First-principles data

Q: What does N12-SX give for the ordered In0.25Al0.75P0.5As0.5 (010) surface [Cm, monoclinic] (slab thickness = 8.0 Å)?
A: The calculated smallest direct gap is 2.246 eV.

Task: estimate the r²SCAN result for BeZn3Te4 [I-42m].
Answer: calculated smallest direct gap 2.308 eV

Task: estimate the PBEsol result for Cs2CaCl2I2 [I4/mmm, tetragonal].
Answer: calculated smallest direct gap 4.361 eV

Q: What does HISS+SOC give for the ordered In0.75Ga0.25As (11-20) surface [P3m1, trigonal] (slab thickness = 6.3 Å)?
A: The calculated smallest direct gap is 1.765 eV.
In experiments on bulk In0.75Ga0.25As (alloy, F-43m), the band gap is 0.57 eV (13 K, photoluminescence).

Task: estimate the HSE06 result for the (001) surface of Na2Cu2ZrS4 [C2/m] (13.0 Å film).
Answer: calculated smallest direct gap 0.992 eV

Q: What does HSEsol+SOC give for LaAsP [P21/c]?
A: The calculated smallest direct gap is 1.257 eV.

Q: What does HSE06 give for the NaCaClBr2 (100) surface [Cmcm, orthorhombic] (slab thickness = 6.2 Å)?
A: The calculated smallest direct gap is 4.776 eV.

Task: estimate the HSE06 result for Li2PtO3 [C2/m].
Answer: calculated smallest direct gap 3.811 eV
Experimentally, Li2PtO3 (C2/m) has a band gap of 2.3 eV (UV-visible reflectance).